First-principles data

Experimentally, CsH2PO4 (P21/m) has a volume of 14.67 Å³/atom (diffraction). With PBEsol, we obtain for cesium dihydrogen phosphate (CsH2PO4) (Fdd2, #43) a volume per atom of 14.4 Å^3/atom.

Calculations on BaSr2RhO5 (Immm, #71) with SevenNet-0 (machine-learned potential) yield a volume per atom of 15.7 Å^3/atom.

Calculations on Sc4Mo4B3C3 (P-1, #2) with PBEsol yield a volume per atom of 13.2 Å^3/atom.

Calculations on MnFe5Pt2Ni8 (P1, #1) with r2SCAN yield a volume per atom of 11.8 Å^3/atom.